DFT results

HSE06 gives Fe₅Co₆Ga (Cmmm) a density of states within about 0.4 eV of the Fermi energy of 0.135 states/eV per atom, a spin polarization around the Fermi energy of 80.07 % and a maximum atom-resolved spin moment of 3.244 Bohr magnetons.
r2SCAN gives Cu₄O₃ (I4₁/amd) (+0.75% uniaxial strain parallel to [100]) a density of states within about 0.4 eV of the Fermi energy of 0.176 states/eV per atom, a spin polarization around the Fermi energy of -7.24 %, a maximum atom-resolved spin moment of 0.626 Bohr magnetons, an E_strained − E_unstrained of 0.288 meV atom⁻¹ and a longitudinal stress in uniaxial tension (+) or compression (−) of 1.009 GPa. When unstrained Cu4O3 (I41/amd) is measured, the ordered moment is 0.46 μB (single crystal, for Cu, single-crystal neutron diffraction).